First-principles data

formula  space group  system  method  remark  result  measured
Pd3Ni3GeSi2  Pm  +3% uniaxial strain along [100]  DFT (PBEsol)  -  lattice constant a 6.396 Å; unit-cell parameter b 3.300 Å; lattice parameter c 6.309 Å; ρ_calc 9.001 g/cm3; average nearest-neighbor distance 2.349 Å; shortest center-to-vertex distance in the Ni coordination polyhedron 2.277 Å  -
ScGe₂SbTe₅  P3m1  -  vdW-DF-cx  -  calculated minimum direct band gap 0.380 eV  -
NaLaSn₂O₆  P4/mmm  -  DFT (PBEsol)  -  ρ_calc 6.238 g/cm3; average nearest-neighbor distance 2.174 Å; lattice constant a 4.018 Å; lattice parameter c 8.166 Å; average distance from the Sn site to its 6 nearest neighbors 2.035 Å  -
SnZnSeTe  P4/mmm  -  r2SCAN meta-GGA  -  ρ_calc 6.358 g/cm3; average nearest-neighbor distance 2.894 Å; lattice constant a 4.093 Å; lattice parameter c 6.090 Å; average distance from the Zn site to its 6 nearest neighbors 2.945 Å  -
ZrVH₃  Cmcm  -  DFT (PBE)  -  lattice constant a 3.552 Å; unit-cell parameter b 11.08 Å; lattice parameter c 4.496 Å; ρ_calc 5.449 g/cm3; average nearest-neighbor distance 1.861 Å  -
manganese sulfide  Cmc2₁  uniaxial strain ε = +0.75% along [100]  DFT (PBEsol)  -  longest S bond length in the first coordination shell 2.335 Å; strain averaged over the two transverse directions -0.257 %  -
SnSiP₂  P3m1  -  DFT (PBE)  -  volume 28 A^3/atom  -
BeGeP2  I-42d  +1.5% uniaxial strain along [001]  DFT (PBEsol)  -  calculated minimum direct band gap 1.184 eV  -
Mo₂SSe₃  -  2D sheet, ε_biax = -1.5% in plane  GFN1-xTB (tight binding)  doubtful  hole effective mass (harmonic mean over directions) 1.108 mₑ  -
AgCu6In5  P3m1  at 2 GPa  r2SCAN meta-GGA  -  relative change in volume ΔV/V_0 -2.532 %  -
Ti3IrSi4  Pm  -1% uniaxial strain along [001]  DFT (PBEsol)  -  calculated band gap 0.0 eV  -
Al₃PAs₂  Imm2  in the Ga₃PAs₂ lattice  BLYP  -  conduction-band effective mass 0.11 mₑ  -
NbC  P63/mmc  -  DFT-LDA  without LO-TO splitting  highest Γ-point phonon frequency 702 1/cm  -
Cu₂ClI  Amm2  -  rev-vdW-DF2  -  ρ_calc 5.810 g/cm3; average nearest-neighbor distance 2.508 Å; lattice constant a 3.875 Å; unit-cell parameter b 3.930 Å; lattice parameter c 10.86 Å; average first-shell bond length around the Cu site 2.876 Å  -
skutterudite nickel triphosphide  -  -  DFT (PBE)  -  calculated band gap 0.0 eV  -
Zn₂SSe  P3m1  -  DFT (PBEsol)  -  volume 21 A^3/atom  -
MgZn4O5  I-4m2  -  SevenNet-0 (machine-learned potential)  -  bulk modulus K 126 GPa  -
cubic SrVO₃  -  ferromagnetic order  DFT (PBEsol)  doubtful: it includes the strain energy of another functional's geometry  ΔE_f -2.9 eV atom⁻¹  -
Cu3CoN  R3m  -  revTPSS  -  total magnetic moment per atom 0.2 μ_B/atom  -
Li₂TaNbO₆  C2  -0.5% biaxial strain parallel to (100)  DFT (PBEsol)  doubtful  hole effective mass (harmonic mean over directions) 1.419 mₑ  -
hafnium nickel tin half-Heusler  -  -  DFT (PBE)  -  frequency of the lowest Γ-point optical mode (negative values denote imaginary frequencies) 164.7 1/cm  -
Al₅InN₆  P-3m1  -  PBE+D4  -  volume 9 A^3/atom  -
barium hydride  Pnma  uniaxial strain ε = +2.4% along [100]  DFT (PBEsol)  -  volume 18 A^3/atom  unstrained BaH2 (Pnma): volume 18.54 Å³/atom (diffraction)
ZrVTa2Si2  Amm2  at 6 GPa  PET-OMat-S (machine-learned potential)  -  volume 16 A^3/atom  -
B2 cobalt aluminide  Pm-3m  +1% biaxial strain parallel to (110)  EAM (force field)  without LO-TO splitting  highest Γ-point phonon frequency 374 1/cm  -
Hg2STe  P3m1  -  revPBE+D3  -  calculated band gap 0.0 eV  -
CoNi₃  R-3m  uniaxial strain ε = -1% along [0001]  WC  -  DOS near E_F (about ±0.2 eV) 1.218 states/eV per atom; ⟨v_F⟩ 2.951 10⁵ m/s; degree of spin polarisation around E_F -72.94 %; largest atomic spin magnetic moment 1.668 Bohr magnetons  unstrained CoNi3 (Fm-3m): ordered moment 1.9 μB (for Co, neutron diffraction)
HfTiC  R3m  +0.5% biaxial strain parallel to (10-10)  DFT (PBE)  -  DOS near E_F (about ±0.2 eV) 0.625 states/eV per atom; ⟨v_F⟩ 3.105 10⁵ m/s; strain energy E_s 0.699 meV/atom; ⟨σ_∥⟩ (tension positive) 1.369 GPa  -
Mn₂Fe₃  Fmmm  uniaxial strain ε = -1.2% along [010]  DFT (PBEsol)  -  lattice constant a 2.794 Å; unit-cell parameter b 3.873 Å; lattice parameter c 19.75 Å; ρ_calc 8.623 g/cm3; average nearest-neighbor distance 2.380 Å; shortest center-to-vertex distance in the Mn coordination polyhedron 2.369 Å  -
Zn₂AsBr  P2  -1.6% biaxial strain parallel to (001)  PBE+D3(BJ)  -  lattice constant a 6.932 Å; unit-cell parameter b 4.043 Å; lattice parameter c 9.486 Å; ρ_calc 5.351 g/cm3; average nearest-neighbor distance 2.413 Å; shortest center-to-vertex distance in the As coordination polyhedron 2.367 Å  -
LiCuIn₂Se₄  I-4  -2.4% biaxial strain parallel to (001)  PET-OMAD-S (machine-learned potential)  -  volume 24 A^3/atom  -
MgTiOs2C4  P4mm  -  DFT (PBE)  -  calculated band gap 0.0 eV  -